PBEsol predicts that ordered Sn0.5Ge0.5Te (P4/mmm) has a volume per atom of 28 Å³ per atom.
MACE-MPA-0 (machine-learned potential) predicts that eta2-AlCu (initial structure: P-1) has a volume per atom of 14 Å³ per atom. Measurements on it find a volume of 14.03 Å³/atom (diffraction).
PET-MAD-S 1.6 (machine-learned potential) predicts that WO3 (P4/nmm) has a volume per atom of 14 Å³ per atom. In the lab, WO3 (P4/nmm) shows a volume of 13.83 Å³/atom (diffraction).
r²SCAN gives LaNaO6Ti2 (Imm2) a volume per atom of 12 Å³ per atom.
rVV10 gives NaHg2 (P6/mmm) a volume per atom of 25 Å³ per atom. Experimentally, NaHg2 (P6/mmm) has a volume of 23.58 Å³/atom (diffraction).
LDA gives NbWS3Se (P3m1) a volume per atom of 18 Å³ per atom.
PBEsol predicts that ordered Hg0.25Zn0.75S (Pm) (at 4.5 GPa) has a volume per atom of 20 Å³ per atom.
r²SCAN gives AlCMn3 (Pm-3m) (remark: doubtful) a volume per atom of 12 Å³ per atom.
PET-OMAD-S (machine-learned potential) predicts that Sc2AlP3 (P-6m2) (at 2.5 GPa) has a volume per atom of 17 Å³ per atom.
optB86b-vdW gives Au2Mn (I4/mmm) a volume per atom of 16 Å³ per atom.
SevenNet-0 (machine-learned potential) predicts that Pb3Zr2Se7 (I4/mmm) has a volume per atom of 29 Å³ per atom.
PBE predicts that GeO3Sn (Amm2) has a volume per atom of 14 Å³ per atom.
SevenNet-0 (machine-learned potential) predicts that ordered HfSn0.5Ge0.5O4 (Cm) has a volume per atom of 14 Å³ per atom.
MACE-MPA-0 (machine-learned potential) predicts that TaW2Mo3C6 (P3m1) has a volume per atom of 10 Å³ per atom.
PBE predicts that HfMo2N3 (P-6m2) (biaxial ε_∥ = -1.5%, (10-10) plane) has a volume per atom of 11 Å³ per atom.
PBEsol predicts that BaTaTe3 (P63/mmc) (at 3 GPa) has a volume per atom of 29 Å³ per atom.
PBE predicts that L12 InPt3 (Pm-3m) has a volume per atom of 17 Å³ per atom. In the lab, it shows a volume of 15.86 Å³/atom (diffraction).
PET-OMAD-S (machine-learned potential) predicts that HfO2 (Pca21) has a volume per atom of 11 Å³ per atom. When HfO2 (P21/c) is measured, the volume is 11.53 Å³/atom (diffraction).
LDA predicts that CoFe3NiPt (P3m1) has a volume per atom of 11 Å³ per atom.
PBE+U predicts that Co12GdP7Zr (P-6) has a volume per atom of 12 Å³ per atom.
MS2 predicts that NiSi (Pmmn) has a volume per atom of 11 Å³ per atom. In experiments on NiSi (Pnma), the volume is 12.10 Å³/atom (diffraction).
PBEsol+D3(BJ) gives AlLiO2 (Cmmm) a volume per atom of 10 Å³ per atom. Measurements on AlLiO2 (P41212) find a volume of 10.43 Å³/atom (345 K, diffraction).
PBEsol predicts that GaN2Y (P3m1) has a volume per atom of 15 Å³ per atom.
PBE gives BCSi4Ti12 (P-62m) (biaxial ε_∥ = -0.8%, (0001) plane) a volume per atom of 14 Å³ per atom.